DFT results

At the HSE06@PBE level, β-cristobalite silica in I-42d (pressure: 5 GPa) shows a calculated minimum direct energy gap of 8.175 eV. Experiment gives SiO2 (P42/mnm) at ambient pressure an optical gap of 8.75 eV (single crystal, 290 K, optical absorption threshold).
According to HSE06@PBE, RbNaO8Br2 in R3m has a calculated minimum direct energy gap of 4.371 eV.
According to B3LYP, CaMg2Bi2 in P-3m1 has a calculated minimum direct energy gap of 1.720 eV.
According to HSE06, tetragonal barium titanate ((110) in-plane biaxial strain of +1.2%) has a calculated minimum direct energy gap of 3.781 eV. As measured, unstrained BaTiO3 (tetragonal, P4mm) has a smallest direct gap of 3.13 eV (single crystal, 298 K, from k^2 extrapolation, optical absorption edge).